Simulation summary

Calculations on wurtzite CdS with r2SCAN yield a computed minimum direct energy gap of 1.650 eV. Experiment gives it a band gap of 2.4 eV (bulk). With PBE0, we obtain for WMoSe4 [Pmmn] a computed minimum direct energy gap of 2.325 eV. In the lab, WMoSe4 (alloy, P63/mmc) shows a smallest direct gap of 1.56 eV (optical absorption at room temperature). With LDA, we obtain for Ga2TeSe [P-6m2] (uniaxially strained by -2% along [11-20]) a computed minimum direct energy gap of 0.169 eV. Measurements on GaTe0.5Se0.5 (alloy, monoclinic, C2/m) find a band gap of 1.8 eV (nanostructure, photoluminescence). Calculations on Ga3AlS6 [R3] with GW (G0W0 from PBE) yield a computed minimum direct energy gap of 2.218 eV.